Computed values

With HSE06 hybrid DFT, we obtain for Pt₃Pd (I4/mmm) (biaxially strained by +3% in the (001) plane, cell otherwise fixed) a calculated E_g of 0.00 eV.
With DFT (PBEsol), we obtain for KCl2 (I4/mmm) a volume of 31.4 Å^3/atom.
Calculations on BaZn4Ge2Si (P4/mmm) with r2SCAN meta-GGA yield a phonon contribution to the basal-plane electrical resistivity at 300 K of 42.31 μΩ·cm, a ρ_c (phonon-limited, 300 K) of 49.00 μΩ·cm, an electron-phonon coupling parameter of 0.496 and an electron mean free path λ (300 K) of 6.237 nm.
With HSE06 hybrid DFT, we obtain for stannite-type Cu₂CdSnTe₄ (ε_[001] = -0.8%, uniaxial) a calculated minimum direct energy gap of 0.746 eV, a strain energy of 0.221 meV atom⁻¹ and a uniaxial stress (tension positive) of -0.288 GPa.
With r2SCANh, we obtain for tetragonal PbTiO₃ (biaxially strained by +4.5% in the (110) plane, cell otherwise fixed) a calculated E_g of 2.95 eV.
With HSE06 hybrid DFT, we obtain for CoIr₃Sb₄Te₄ (R3) (+1.2% (0001) biaxial strain) a lowest zone-center optical phonon frequency (negative if imaginary) of 92.91 cm⁻¹.
With r2SCAN meta-GGA, we obtain for Fr2Ga2As2O (C2/m) (remark: without LO-TO splitting) a top zone-centre optical mode of 633 cm⁻¹.
Calculations on LaCuO₂ (C2/m) with HSE06 hybrid DFT yield a crystal density of 5.377 g/cm3, a mean nearest-neighbour distance of 1.972 Å and an average distance d_avg from La to the 6 nearest atoms of 2.441 Å.
Calculations on Ca₂Zn₃S₄Se (I4̄m2) with vdW-DF2 yield a hole effective mass (harmonic mean over directions) of 1.659 m₀.
With r2SCAN meta-GGA, we obtain for SrCu₂O₂ (I4₁/amd) (ε_[001] = -2%, uniaxial) an ε(0) of 15.3.
Calculations on PtGaF₆ (C2/m) with r2SCAN meta-GGA (remark: doubtful: the average over energy may be far from the value at the Fermi level itself, and can even change the other way) yield a DOS within ~0.2 eV of E_F of 0.683 states/eV per atom.
Calculations on NbNi3 (Pm-3m) with DFT-LDA yield a volume of 11.8 Å^3/atom. When NbNi3 (Pmmn) is measured, the volume is 12.32 Å³/atom (diffraction).